First-principles data

Crystal & Space group & System & Functional & Remark & Computed smallest direct gap [eV] & experimental value \\
\hline
Bi$_4$Se$_3$Te$_3$ & No. 6 & - & HSE & - & 1.201 & - \\
Ag2HfMoF12 & Cmmm & at 3 GPa & LDA & doubtful: the gap is so narrow that the bands may be crossed or inverted & 0.037 & - \\
lead tin oxide PbSnO$_2$ & No. 11 & - & HSE06@PBE & - & 2.747 & - \\
strontium scandium hafnium oxide SrSc$_2$HfO$_6$ & No. 44 & +0.75% biaxial strain in the (001) plane & GGA-PBEsol & - & 3.877 & - \\
Sn4S3Se & - & sheet, +1.5% biaxial strain in its plane & RPBE & - & 1.119 & - \\
Al$_3$AsSb$_2$ & No. 156 & +3% shear strain between [0001] and [1-100] & GGA-PBE & - & 0.371 & - \\
antiperovskite Sr$_3$PbO & No. 221 & - & HSE & doubtful: the gap is so narrow that the bands may be crossed or inverted & 0.121 & - \\
indium gallium aluminum arsenide InGa$_2$AlAs$_4$ & No. 8 & -1.5% uniaxial strain along [001] & HSE & - & 1.528 & - \\
GeSiO$_4$ & No. 109 & - & WC & - & 2.995 & - \\
InGaN2 & R3m & - & HSE06@PBE & - & 1.185 & In0.5Ga0.5N (alloy, wurtzite, P63mc): band gap 1.75 eV (film, 295 K, optical absorption) \\
Sn$_3$GeSi$_2$N$_8$ & No. 6 & +1% uniaxial strain along [001] & HSE06@PBE & - & 2.242 & - \\
AlB$_4$N$_3$As$_2$ & No. 8 & - & PBE0@PBE & - & 2.639 & - \\